DFT results

LDA run on In2Al2PSb2As (C2) finished: volume = 26.9 Å³ per atom
r2SCAN+D4 run on CdPSeS2 (C2/m) finished: volume = 23.5 Å³ per atom
SG4 run on In4SnO8 (C2/m) finished: volume = 14.0 Å³ per atom
r2SCAN run on FrPtCl5F (Cm) finished: volume = 28.3 Å³ per atom
LDA run on beta-molybdenum digermanide (I4/mmm), -3.6% [100] uniaxial strain finished: volume = 14.5 Å³ per atom [measured: unstrained MoGe2 (Pnma): volume = 15.65 Å³/atom (diffraction)]
r2SCAN run on CsIrSe2 (P63/mmc) finished: volume = 25.4 Å³ per atom
LDA run on RhZn2Al6 (P-62m) finished: volume = 15.0 Å³ per atom
SCAN+rVV10 run on HfZrN2O (I4mm) finished: volume = 17.3 Å³ per atom
MACE-MPA-0 (machine-learned potential) run on bismuth antimonide (R3m) finished: volume = 34.8 Å³ per atom
revTPSS run on lead sulphide (R3m) finished: volume = 31.5 Å³ per atom [measured: PbS (Fm-3m): volume = 25.91 Å³/atom (150 K, diffraction)]
PET-MAD-S 1.6+D3(BJ) (machine-learned potential) run on YClBr2 (C2/m) finished: volume = 33.8 Å³ per atom
HISS+SOC run on Rb2TaNbS6 (Imm2) (remark: doubtful: the cells may differ in a second way, such as a distortion that only some of them made, so their differences needn't come from the stated change) finished: volume = 27.3 Å³ per atom
optB88-vdW run on ordered Hg0.6Zn0.4S0.2Te0.8 (Cm) finished: volume = 32.1 Å³ per atom
r2SCAN run on CdMnP (P4/nmm) finished: volume = 17.5 Å³ per atom
HSE06 run on TaAu5 (P4/mmm) finished: volume = 17.5 Å³ per atom
r2SCAN run on A15 niobium stannide (Pm-3n), -1% [111] uniaxial strain finished: volume = 18.6 Å³ per atom [measured: unstrained Nb3Sn (Pm-3n): volume = 18.42 Å³/atom (diffraction)]
r2SCAN+rVV10 run on YScP2 (P4/mmm) finished: volume = 20.9 Å³ per atom
HISS run on Hf4Zr2TiCrN4 (Imm2) finished: volume = 14.7 Å³ per atom
MS0 run on hexagonal vanadium disilicide finished: volume = 12.6 Å³ per atom [measured: volume = 12.82 Å³/atom (diffraction)]
PET-MAD-S 1.6 (machine-learned potential) run on zinc-blende indium(III) phosphide (F-43m), (110)-plane biaxial strain: -0.75% finished: volume = 25.5 Å³ per atom [measured: unstrained InP (F-43m): volume = 25.27 Å³/atom (diffraction)]
r2SCAN+rVV10 run on Mg3Sc3Au2 (P-62m) finished: volume = 21.3 Å³ per atom
r2SCAN-L run on Cs2MgH4 (I4/mmm) finished: volume = 19.1 Å³ per atom [measured: Cs2MgH4 (Pnma): volume = 23.59 Å³/atom (diffraction)]
r2SCAN run on Mg2SeTe (P3m1) finished: volume = 29.9 Å³ per atom
PBEsol run on CdGeN2 (I-42d) finished: volume = 13.0 Å³ per atom